When a bismuth dopant on a mercury site in orthorhombic mercuric oxide (doped with 12.5% bismuth) is calculated with rVV10, the calculated largest spacing between adjacent energy levels near the Fermi level is 0.694 eV and the calculated occupied-unoccupied gap is 0.000 eV. Measurements on undoped HgO (Pnma) find a band gap of 1.9 eV (powder).

We ran PBEsol on the (112̄0) Sc₂ZrN₂ surface (space group R3̄m) (6.4 Å thick) and found that its surface energy σ is 2.22 J/m^2.

When SnGe3 (space group Imm2) is calculated with HSE06, the density of states N(E) averaged over approximately EF ± 0.2 eV is 0.015 states/eV per atom.

When MnFeNi₆ (space group P4/mmm) is calculated with r²SCAN, the E_form is -0.18 eV/atom.

When a (110) film of Sc2NiAl (about 9 Å thick) is calculated with HSE06 (remark: doubtful: this k-mesh is coarse for a metal), the work function is 3.70 eV.

When the (100) Sr₂CuFeO₃S surface (space group P4/nmm) (3.8 Å thick) is calculated with PBEsol, the work function is 3.77 eV.

We ran r²SCAN+SOC on the (110) neptunium monotelluride surface (space group Fm3̄m) (8.6 Å thick) (remark: doubtful: it includes the strain energy of another functional's geometry) and found that its surface energy σ is 0.45 J/m^2.

We ran MACE-MPA-0 (machine-learned potential) on MgLaSn (space group P4/nmm) and found that its shear modulus (VRH average) is 21.70 GPa, its E_VRH is 57.05 GPa, its elastic constant C11 is 85.83 GPa, its elastic constant C12 is 32.47 GPa, its elastic constant C13 is 38.66 GPa and its elastic constant C33 is 71.16 GPa.

When Co7Al11Ge (space group P1) (close pair) is calculated with LDA, the density of states N(E) averaged over approximately EF ± 0.4 eV is 0.540 states/eV per atom.

When the (001) La₂PtN₂ surface (space group I4/mmm) (12.6 Å thick) is calculated with HSE12+SOC, the ionization potential (IP) is 2.77 eV.

When neutral antisite gold on the antimony sublattice in In₂Au₄SbBi (space group I4/mmm) (32-atom supercell, elemental reference states) is calculated with HSE06 (remark: doubtful: it includes the strain energy of another functional's geometry), the formation enthalpy is 0.58 eV.

We ran PBEsol on Rb₃NaAu₂Bi₂ (space group Pm) and found that its calculated bandgap energy is 0.60 eV.